Crystal	Symmetry	Case	Functional	Remark	Result	experimental value
zinc antimonite (ZnSb<sub>2</sub>O<sub>4</sub>)	C2/m, #12	-	r²SCAN+rVV10	-	shear modulus 24 GPa; modulus of elasticity in tension 60 GPa	-
Sc<sub>4</sub>MgRu<sub>5</sub>	P4/mmm, #123	-	DFT (r2SCAN)	the magnetic order is undecided	net magnetic moment μ 0.1 μB/atom	-
Be<sub>3</sub>GePN<sub>5</sub>	P2<sub>1</sub>, #4	-	DFT (r2SCAN)	-	B<sub>0</sub> 219 GPa	-
Zr3TiNi2	Fd-3m	-	DFT (r2SCAN)	the magnetic order is undecided	net magnetic moment μ 0.1 μB/atom	-
BaCeSb<sub>2</sub>	R-3m, #166	-	hybrid DFT (HSE06)	-	calculated E<sub>g</sub>^dir 1.09 eV	-
Sn<sub>2</sub>Sb	R-3m, #166	-	DFT (r2SCAN)	-	B<sub>0</sub> 34 GPa	-
MgAl2HfN4	Pc	-	DFT (r2SCAN)	-	B<sub>0</sub> 171 GPa	-
β-FeB<sub>4</sub>O<sub>7</sub>	-	-	r²SCAN+U	-	mass density 3.79 g/cm^3; formation energy ΔE<sub>cp</sub> relative to the most competing phases 7 meV per atom	-
fluorite titanium(IV) oxide	Fm-3m, #225	-	DFT (r2SCAN)	-	cell volume per atom 9 Å³ per atom	TiO2 (P42/mnm): volume = 10.40 Å³/atom (diffraction)
Ba<sub>2</sub>ZnSe<sub>3</sub>	Pnma, #62	-	r²SCAN+rVV10	-	mass density 5.42 g/cm^3; formation energy ΔE<sub>cp</sub> relative to the most competing phases -17 meV per atom; cohesive energy 4.26 eV per atom	-
zirconium trisulphide (ZrS<sub>3</sub>)	P2<sub>1</sub>/m, #11	-	r²SCAN+rVV10	-	heat of formation -1.4 eV per atom	formation enthalpy = -619.8 kJ/mol (powder, assessed value from Chemical Thermodynamics of Zirconium)
Th3P4-type Th<sub>3</sub>As<sub>4</sub>	-	carriers: electrons	full matrix elements in PBEsol, on HSE06's bands	-	full-matrix-element electron mobility 570 cm²/(V s)	-
Ti2GaC MAX phase	P63/mmc	spin-orbit: if heavy	phonons alone in r²SCAN, at 300 K	-	phonon-limited electrical resistivity at 300 K (r2SCAN, including any spin-orbit correction) 14.61 micro-ohm cm; electronic mean free path ℓ at T = 300 K from r²SCAN, with any spin–orbit coupling correction included 11.5 nm	-
Li<sub>7</sub>Cu<sub>3</sub>AlGe<sub>4</sub>	P-43m, #215	-	r²SCAN+rVV10, from the optical spectrum	-	conduction-electron plasma energy 5.58 eV	-
RhVO4	P2/c	-	r²SCAN+U	-	heat of formation -1.8 eV per atom	-
TlIn<sub>8</sub>Pb<sub>2</sub>	I4/mmm, #139	-	DFT (r2SCAN)	-	heat of formation 0.0 eV per atom	-
Ba<sub>6</sub>PbO<sub>8</sub>(311) surface	Fm-3m, #225	-	DFT (r2SCAN)	-	E<sub>surf</sub> 0.7 J m⁻²	-
PbBi2Te2Se2	R-3m	(0001) surface	r²SCAN+rVV10	-	ionization potential (IP) 5.7 eV	-
Cu4Ge2HI4Br	P-3m1	-	HSEsol	-	heat of formation -0.3 eV per atom	-
scandium monocarbide (ScC)	Pmmn, #59	-	DFT (PBEsol)	-	net magnetic moment μ 0.0 μB/atom	-
TlPb<sub>2</sub>BiAsF<sub>5</sub>	P3m1, #156	-	HSE06 with spin-orbit coupling	-	proportion of Rashba-type spin texture at the VB edge calculated with HSE06 100 %	-
Gd<sub>2</sub>CuMnO<sub>6</sub>	P2<sub>1</sub>/m, #11	-	r²SCAN+U	-	cell volume per atom 11 Å³ per atom	-
VMoTe<sub>2</sub>Cl<sub>2</sub>	P3m1, #156	-	r²SCAN+rVV10	-	cell volume per atom 24 Å³ per atom	-
TiTa<sub>2</sub>Nb<sub>3</sub>Sn<sub>2</sub>	C2, #5	-	DFT (r2SCAN)	-	shear modulus 32 GPa; modulus of elasticity in tension 91 GPa	-